First-principles data

Q: What does DFT-LDA give for β-MoSi2 (P6222) (-3% uniaxial strain along [0001])?
A: The calculated E_g is 0.0 eV.

Q: What does PBEsol+U give for RbVP2O8 (C2/m)?
A: The calculated E_g is 1.3 eV.

Q: What does HSE06 hybrid DFT give for Sr4CaHg (P4/mmm)?
A: The calculated E_g is 0.0 eV.

Task: estimate the r2SCAN meta-GGA result for full-Heusler AlCo2Fe (under biaxial strain of +2.4% in the (110) plane).
Answer: calculated E_g 0.0 eV

Q: What does MS0 give for C2TaTi3Tl2 (P3m1) (P = 1.5 GPa)?
A: The calculated E_g is 0.0 eV.

Task: estimate the HSE06 hybrid DFT result for AsB4In2PSb4 (Cm).
Answer: calculated E_g 0.0 eV

Task: estimate the DFT (PBEsol) result for trüstedtite (Ni3Se4) (under biaxial strain of +1% in the (001) plane).
Answer: calculated E_g 0.0 eV
In the lab, unstrained Ni3Se4 (C2/m) shows a band gap of 0 eV (metallic, no gap).

Q: What does HSE12s give for EuPtAl2 (Cmcm)?
A: The calculated E_g is 0.0 eV.

Task: estimate the DFT (PBEsol) result for Na2O6SeZr (R-3) (+2% biaxial strain parallel to (0001), zero out-of-plane strain).
Answer: calculated E_g 1.4 eV

Task: estimate the vdW-DF3-opt1 result for 1T-Se2Ti (uniaxially strained by -0.75% along [1-100]).
Answer: calculated E_g 0.0 eV
Measurements on unstrained Se2Ti (P-3m1) find a band gap of 0.07 eV.

Q: What does HSE06 hybrid DFT give for SrCoHgGa2 (P4/mmm)?
A: The calculated E_g is 0.0 eV.

Q: What does PBEsol+DMFT give for MoNi2Ti4W (P4/mmm)?
A: The calculated E_g is 0.0 eV.